First-principles data

At the r2SCAN+rVV10 level, PbSnTe2 in R-3m shows a net magnetization of 0.00 Bohr magnetons per atom.

According to GGA-PBE, Ta5Pd4Si4 in I4/m, tetragonal has a net magnetization of 0.00 Bohr magnetons per atom.

According to r²SCAN, K2NiH6 in P-3m1 has a mass density of 1.99 g cm⁻³ and a cohesive energy of the solid of 2.49 eV/atom.

According to r²SCAN, the MgPd2Si2(103) surface in I4/mmm, tetragonal has an E_surf of 0.97 J/m^2.

At the r²SCAN level, ScRh3B in I4mm, tetragonal (spin-restricted) shows a V/N of 13.7 A^3/atom. In experiments on ScRh3B (Pm-3m), the volume is 13.56 Å³/atom (diffraction).

According to PBEsol+DMFT at 600 K, Be2MnO3 in Cc, monoclinic (double counting: following, kelvin: 600) has a smaller of the magnetic-ion shares of the valence and conduction band edge states in DMFT, taken as 0 when no gap exists or a wide band sets it of 66 %.

At the r2SCAN+rVV10 level, Ag2TcBr6 in R-3, rhombohedral shows a V/N of 26.6 A^3/atom.

At the r²SCAN level, MgV2O6 in C2/m shows a formation energy from the elements of -2.62 eV/atom.

At the r²SCAN level, TiNi6Al in P4/mmm shows a formation energy from the elements of -0.45 eV/atom.

At the r²SCAN level, LaBiN2 in C2/c shows a net magnetization of 0.00 Bohr magnetons per atom.

At the GGA-PBE level, LaIr in Fm-3m, cubic shows a net magnetization of 0.00 Bohr magnetons per atom.

According to GGA-PBE, Nb3Co2Si3 in Cmcm has a V/N of 14.0 A^3/atom.

According to GGA-PBE, BaRhSn in P4/nmm has a net magnetization of 0.00 Bohr magnetons per atom.

At the r²SCAN level, CePd3Si2 in Imma, orthorhombic shows a mass density of 8.30 g cm⁻³, an E_hull (compound itself excluded from the hull) of 85 meV per atom, a cohesive energy of the solid of 5.08 eV/atom and a density of states at the Fermi level of 0.54 per eV per atom.

At the r²SCAN level, Li7Rh in P21/m shows a V/N of 16.6 A^3/atom.

According to r2SCANh, calcite lutetium orthoborate in R-3c, rhombohedral has a calculated minimum direct energy gap of 7.13 eV, a mass density of 6.91 g cm⁻³ and an E_hull (compound itself excluded from the hull) of 17 meV per atom. In the lab, LuBO3 (phase not stated) shows a density of 6.9 g/cm³.